| crystal | symmetry | system | measured | theory | remark | volume [Å³ per atom] |
|---|---|---|---|---|---|---|
| Mn₅Fe | Cm, #8 | +0.8% (100) biaxial strain | - | MEAM (force field) | - | 12 |
| Au₅Zn₃ | P4/mmm, #123 | - | - | r²SCAN+D3(BJ)+SOC | - | 16 |
| Pb₃CdSnTe₅ | R3m, #160 | R3m ordered phase, 7% dissimilar pairs | - | PET-MAD-S 1.6 (machine-learned potential) | - | 33 |
| C₆H₄S₄ | P2₁/c, #14 | at p = 3 GPa | C6H4S4 (P21/c) at ambient pressure: volume = 13.96 Å³/atom (150 K, diffraction) | rVV10 | - | 12 |
| GaAl5P4As2 | Cm | - | - | DFT (PBEsol) | - | 21 |
| TaTiNbW₄Cr | R3̄m, #166 | R3̄m ordered phase, 0% dissimilar pairs | - | DFT (r2SCAN) | - | 16 |
| ordered WSi₁.₅Ge₀.₅ | Amm2, #38 | under uniaxial strain of +1.2% in the [100] direction | - | DFT (r2SCAN) | - | 14 |
| LiFeI4 | P2/m | no spin | - | r²SCAN+rVV10 | - | 30 |
| Mn3In2Si | Cmmm | - | - | DFT (PBEsol) | - | 15 |
| SrTl₂P₂ | P6₃/mmc, #194 | - | - | PBEsol+D3(BJ) | - | 26 |
| TiIrSi | Pnma | - | - | DFT (r2SCAN) | - | 14 |
| InCuS | Pnma | - | - | MACE-MPA-0 (machine-learned potential) | doubtful: it relaxed to a cell whose proportions differ from the given one's by over 8% | 20 |
| BNH₂ | P4₃2₁2, #96 | at p = 0.5 GPa | BNH2 (P43212) at ambient pressure: volume = 10.14 Å³/atom (diffraction) | PET-MAD-S 1.6+D3(BJ) (machine-learned potential) | - | 9 |
| PdAl₂ | Fm3̄m, #225 | -1.5% (110) biaxial strain | - | DFT (r2SCAN) | - | 17 |
| ordered Li₂BiAlSe₁.₅S₂.₅ | P1, #1 | - | - | DFT (PBEsol) | - | 23 |
| Ti₄IrRh₃As₄ | P4̄3m, #215 | - | - | PET-OMAD-S+D3(BJ) (machine-learned potential) | - | 16 |
| C₁₄H₉I | Pnma, #62 | - | volume = 11.48 Å³/atom (293 K, diffraction) | PET-OMAD-S+D3(BJ) (machine-learned potential) | - | 10 |
| Ca₂MgAu₄Ga₃ | P4̄m2, #115 | - | - | r²SCAN+SOC | - | 21 |
| Co₂PdPt₄ | I4mm, #107 | - | - | MACE-MPA-0 (machine-learned potential) | - | 14 |
| Nb5IrGa2 | I4/mmm | - | - | DFT (r2SCAN) | - | 17 |
| Rb₂CuCrI₆ | P3̄m1, #164 | - | - | DFT (PBEsol) | - | 35 |
| In3Al2B3P8 | P222 | +2% biaxial strain in the (010) plane | - | MS-B86bl | - | 19 |
| Ba3AsClBr2 | P4/mmm | - | - | hybrid DFT (HSE06) | - | 40 |
| C₂N₄O₄Se₃ | C2/c, #15 | - | - | HSE06+D3 | - | 17 |
| Ca₂LaIn₉ | P4/mmm, #123 | - | - | MACE-MPA-0 (machine-learned potential) | - | 27 |
| HfZr₂Rh₃ | Immm, #71 | -1% (001) biaxial strain | - | SevenNet-0 (machine-learned potential) | - | 18 |
| TiTaSe₄ | C2/m, #12 | - | - | rev-vdW-DF2 | - | 22 |
| Pd₆Au₅Ag | P2/m, #10 | - | - | MACE-MPA-0 (machine-learned potential) | - | 17 |
| ZnIn4P4Se | R3m | +0.8% biaxial strain in the (0001) plane | - | DFT (r2SCAN) | - | 26 |
| ordered GeSe₀.₅Te₀.₅ | Pmn2₁, #31 | - | - | r²SCAN+rVV10 | - | 26 |
| YTaPb | P4/nmm, #129 | - | - | AM05 | - | 24 |
| ordered As₂Se₀.₅S₀.₅ | P3̄m1, #164 | - | - | rVV10 | - | 23 |